Computed values

## ZrWC2 (P-6m2, No. 187)
r²SCAN results
formation energy: -0.49 eV/atom

## WSiC2 (R3m)
WC results
remark: doubtful: it includes the strain energy of another functional's geometry
formation energy: 0.28 eV/atom

## AlB2-type VB2 (P6/mmm)
r²SCAN results
formation energy: -0.75 eV/atom
experiment: formation enthalpy = -48.7 kcal/mol (298 K)

## B2 CoAl (Pm-3m), at 9 GPa
PET-OMAD-S (machine-learned potential) results
longitudinal speed of sound in a polycrystal: 7.730 km/s
transverse speed of sound in a polycrystal: 4.467 km/s
elastic Debye temperature: 669.2 K
experiment: CoAl (Pm-3m) at ambient pressure: Debye temperature = 630 K (calorimetric, adiabatic low-temperature calorimetry)

## L12 ScGa3 (Pm-3m), -0.75% biaxial strain in the (111) plane
GGA-PBEsol results
volume: 16.5 Å³/atom
experiment: unstrained ScGa3 (Pm-3m): volume = 17.17 Å³/atom (diffraction)

## beta-mercury(II) sulfide
GGA-PBEsol results
bulk modulus: 60 GPa
experiment: HgS (cinnabar, P3121): bulk modulus = 19.4 GPa (powder, compressibility data)

## zinc-blende AlP (F-43m)
GGA-PBEsol results
volume: 20.4 Å³/atom

## zinc-blende BeS (F-43m), +3% uniaxial strain along [111]
GGA-PBE results
calculated smallest direct gap: 5.016 eV